Simulation summary

monoclinic GeIr in P21/c / HSE06 / volume: 14.9 Å³ per atom [experimental value: GeIr (Pnma): volume = 15.37 Å³/atom (diffraction)]
triclinic C9H8BrNS in P-1, at 0.5 GPa / r²SCAN+D3(BJ) (remark: doubtful: the cells may differ in a second way, such as a distortion that only some of them made, so their differences needn't come from the stated change) / mean electron effective mass: 2.00 electron masses
Co in Fm-3m / LDA / net magnetic moment: 1.51 μB per atom [experimental value: saturation moment per atom = 1.753 μB (fcc, 0 K)]
ZrRuIr2 in P4/mmm / optB88-vdW / elastic constant C13: 213.0 GPa / elastic constant C33: 373.1 GPa / elastic constant C44: 171.9 GPa / Poisson's ratio (Hill average): 0.299 / longitudinal speed of sound in a polycrystal: 5.288 km/s / transverse speed of sound in a polycrystal: 2.830 km/s
tetragonal AuCuGa2La in I-4m2 / PBEsol / density of states within about 0.2 eV of the Fermi level: 0.591 states/eV per atom
Mo2AlN in P63/mmc, +2% biaxial strain in the (11-20) plane / r2SCAN / volume: 13.0 Å³ per atom
trigonal CuIr3Ni2 in P3m1 / MACE-MPA-0 (machine-learned potential) / volume: 13.1 Å³ per atom
cubic Cr3Pt in Pm-3m / SevenNet-l3i5 (machine-learned potential) (remark: without LO-TO splitting) / highest zone-center phonon frequency: 242 cm⁻¹
orthorhombic AgF2Na in Pmma / PBEsol / lowest optical phonon at the zone centre (negative if imaginary): 74.37 cm⁻¹
tetragonal Co3NbSi2 in P4/mmm / WC / density of states within about 0.2 eV of the Fermi level: 0.644 states/eV per atom / spin polarisation near the Fermi level: 1.45 % / largest spin moment on one atom: 0.332 μB
Rb8AgAuBr6 in Immm / r2SCAN / hole mass (harmonic mean over directions): 3.104 m_e
trigonal Mg2O4Si in P-3m1, -2.4% biaxial strain in the (0001) plane / PET-MAD-S 1.6 (machine-learned potential) / volume: 10.0 Å³ per atom [experimental value: unstrained Mg2O4Si (Pnma): volume = 10.37 Å³/atom (diffraction)]
AlGaMgO4 in R3m / PBEsol / static dielectric constant: 12.8
orthorhombic AlFeGe in Pnma / r²SCAN+SOC / density of states within about 0.4 eV of the Fermi level: 0.188 states/eV per atom / largest spin moment on one atom: 1.296 μB / largest orbital moment on one atom, in size: 0.021 μB / energy relative to the P4/nmm structure: 49.18 meV/atom
beta-MoSi2, +3% uniaxial strain along [0001] / mBJ / calculated smallest direct gap: 0.661 eV
rhombohedral I6In2LaNa in R3, -3% uniaxial strain along [0001] / r2SCAN / hole mass (harmonic mean over directions): 1.587 m_e / energy relative to the unstrained cell: 1.021 meV/atom / uniaxial stress, positive in tension: -0.237 GPa